DFT results

CdHgZn2Te4 in Pm was studied in LDA, where its calculated VBM–CBM gap equals 0.42 eV.

Within HSE12, K₂PdTe₂ in Immm is found to have a calculated VBM–CBM gap of 1.08 eV.

Within PBEsol+D3, RbNaHg₂Br₆(112̄0) in R3̄ (10.7 Å thick layer) (remark: doubtful: the cells may differ in a second way, such as a distortion that only some of them made, so their differences needn't come from the stated change) is found to have a calculated VBM–CBM gap of 2.62 eV.

Pb3Sn2SeTe4 in I4/mmm was studied in HSE, where its calculated VBM–CBM gap equals 0.33 eV.

Within WC, Y₈FeGa₂ in C2/m is found to have a calculated VBM–CBM gap of 0.00 eV.

Within HSE, the (010) surface of NbRu4CuAl4 in Amm2 (6.3 Å film) is found to have a calculated VBM–CBM gap of 0.00 eV.

A nanosheet of Bi₂Se₂Te in R3m (2L) was studied in HSE06+D3, where its calculated VBM–CBM gap equals 0.86 eV. In the lab, bulk Bi2Se2Te (alloy, R-3m) shows a band gap of 0.25 eV (ARPES at 10-80 K).

Within r²SCAN, Y₃Sc₂InN₆ in Cmmm is found to have a calculated VBM–CBM gap of 0.84 eV.

The (110) surface of Pb3S2Br2 in C2/m (8.0 Å film) was studied in HSE, where its calculated VBM–CBM gap equals 2.95 eV.

Within HISS, ordered In₀.₈Al₀.₂Sb(100) in I4̄m2 (6.9 Å thick layer) is found to have a calculated VBM–CBM gap of 0.78 eV.

NbFeNiGa(100) in I4̄m2 (7.7 Å thick layer) was studied in HSE, where its calculated VBM–CBM gap equals 0.00 eV.

Within revM06, Cu2GaAlS4 in Fmm2 is found to have a calculated VBM–CBM gap of 4.02 eV.

The (010) surface of Rb2ZrCl4Br2 in C2/m (3.6 Å film) was studied in HSE, where its calculated VBM–CBM gap equals 4.60 eV. Experimentally, bulk Rb2ZrCl4Br2 (alloy, Fm-3m) has an optical gap of 3.78 eV (optical band gap).

Within HSE, the (101) surface of Ir4Cu in I4/m (12.8 Å film) is found to have a calculated VBM–CBM gap of 0.00 eV.

Within HSEsol, the (11-20) surface of Hg2Zn3Te5 in R3m (8.8 Å film) is found to have a calculated VBM–CBM gap of 1.87 eV.

Pb₆STe₅(101̄0) in P3̄m1 (7.8 Å thick layer) was studied in HSE, where its calculated VBM–CBM gap equals 1.02 eV.

TiAgAuGa in P4/nmm was studied in HSE, where its calculated VBM–CBM gap equals 0.00 eV.

A nanosheet of CdAt₂ in P3̄m1 (3L) was studied in LDA, where its calculated VBM–CBM gap equals 1.38 eV.

A (001)-cut slab of CsAgCl₂ (thickness: approx. 11 Å) was studied in GGA-PBEsol, where its calculated VBM–CBM gap equals 2.71 eV.

Within HSE, Ga₂SSeTe(010) in Cm (9.7 Å thick layer) is found to have a calculated VBM–CBM gap of 2.54 eV.

A (101̄0)-cut slab of Y₃PSe₂ (~14 Å thick ({211} of the parent cubic lattice)) was studied in GGA-PBEsol, where its calculated VBM–CBM gap equals 0.00 eV.

Within mBEEF, MgNi₂Al(110) in P4/mmm (4.1 Å thick layer) is found to have a calculated VBM–CBM gap of 0.00 eV.

Ta₁₀W(001) in C2/m (18.5 Å thick layer) was studied in r2SCAN+D3(BJ)-ATM, where its calculated VBM–CBM gap equals 0.00 eV.

Within HSE12s, ordered Mg₀.₅Hg₀.₅S(010) in Pna2₁ (4.1 Å thick layer) is found to have a calculated VBM–CBM gap of 3.37 eV.